DFT results

Sn2SbNbO6 in Pmm2, orthorhombic; DFT-LDA (remark: doubtful: it includes the strain energy of another functional's geometry); E_f -1.77 eV/atom
Mn3PtO in P-4m2, tetragonal, +1.6% uniaxial strain parallel to [110]; r2SCAN meta-GGA; average lateral strain -0.450 %
InAl2As3 in Imm2; DFT (PBEsol) (remark: doubtful); ⟨ε∞⟩ 11.02; polarization-averaged long-wavelength refractive index 3.320
WMoS2Te2 in P-6m2, hexagonal; rVV10; bulk elastic modulus 50 GPa
Ba2PbSnO6 in I4/m, tetragonal, under 6 GPa pressure; r2SCAN meta-GGA; calculated bandgap 0.85 eV
Cu2ScGaO4 in P-3m1; GW (G0W0 from PBE); calculated bandgap 2.20 eV
PdAg3Co2Sn2 in Pm, monoclinic; PET-OMat-S (machine-learned potential); arithmetic mean of the Voigt and Reuss shear moduli 25.10 GPa; Young's modulus (Voigt–Reuss–Hill average) 69.43 GPa
TiTaVSi6 in P2, -3% biaxial strain in the (001) plane; MACE-MPA-0 (machine-learned potential); total energy per atom referenced to zero strain 40.78 meV per atom; average of the two in-plane principal stresses (tension taken as positive) -16.52 GPa
ScFe7O12 in Cm, monoclinic; PBE+U; volume 10.7 Å³ per atom
wurtzite HgS in P63mc; mBJ; electron effective mass 0.09 m_e; vs expt.: HgS (zinc blende, F-43m): electron mass = 0.05 m_e
selenium in P3_121, trigonal, (0001) in-plane biaxial strain of +1.5%; PBE+D3(BJ); volume 25.0 Å³ per atom; vs expt.: unstrained Se (P3221): volume = 27.10 Å³/atom (diffraction)
Fe3SO6 in R3; DFT (PBEsol); volume 11.7 Å³ per atom
Ag3In4 in I4/mmm, tetragonal; PBEsol+SOC (remark: doubtful: it includes the strain energy of another functional's geometry); E_f 0.01 eV/atom
TiPtSe4 in P2/m, monoclinic, under 8 GPa pressure; DFT-LDA (remark: doubtful); DOS within ~0.2 eV of EF 0.298 states/eV per atom
Mg2CdZnSe4 in Pm, monoclinic, -1% uniaxial strain parallel to [100]; DFT (PBE); d_max from Se to its first coordination shell 2.672 angstrom; average lateral strain 0.298 %
InCu7O4 in P2/m, monoclinic, (100) in-plane biaxial strain of +1.5%; PBE+U; reciprocal of the direction-averaged inverse hole effective mass 0.862 m_e